Calculated properties

Crystal  Space group  System  Functional  Result  experimental value
Hf₄SeS  P6̄m2, No. 187  Ti_Hf center (3-fold site), 1 in 16  DFT-r2SCAN  lattice constant a 3.400 Å; lattice constant c 11.94 Å; mean distance from the doped site to its 3 nearest neighbours 2.581 Å; change in volume per atom -0.938 %  -
FePt₃  P4/mmm, No. 123  Ni_Fe center, 1 in 8  DFT-r2SCAN  lattice constant a 3.896 Å; lattice constant c 3.850 Å; mean distance from the doped site to its 12 nearest neighbours 2.744 Å; change in volume per atom -0.298 %  -
NaCrF₆  R3̄, No. 148  Mn_Cr center, 1 in 4  DFT-PBEsol  lattice constant a 5.654 Å; lattice constant c 13.99 Å; mean distance from the doped site to its 6 nearest neighbours 1.777 Å; change in volume per atom -0.846 %  -
NbO  -  (110) slab, about 10 Å thick  DFT-PBEsol  lattice constant a 4.190 Å; lattice constant b 5.926 Å; mean distance to the nearest neighbour 2.011 Å; height between the outermost atoms 8.546 Å  -
Cd5ZnTe6  Pm  -  DFT-r2SCAN  lattice constant a 7.947 Å; lattice constant b 4.578 Å; lattice constant c 11.24 Å  -
Hf3Ir5B2  P4/mbm  -  DFT-r2SCAN  lattice constant a 9.234 Å; lattice constant c 3.377 Å  a = 9.264, c = 3.307 Å (single crystal, single-crystal X-ray diffraction)
Ca₆Sn₂NS  Fm3̄m, No. 225  Sr_Ca center, 1 in 18  DFT-r2SCAN  lattice constant a 10.22 Å; mean distance from the doped site to its 2 nearest neighbours 2.688 Å; change in volume per atom 1.239 %  -
InGa₄Te₇  Pmn2₁, No. 31  -  DFT-r2SCAN  lattice constant a 17.24 Å; lattice constant b 7.033 Å; lattice constant c 6.887 Å  -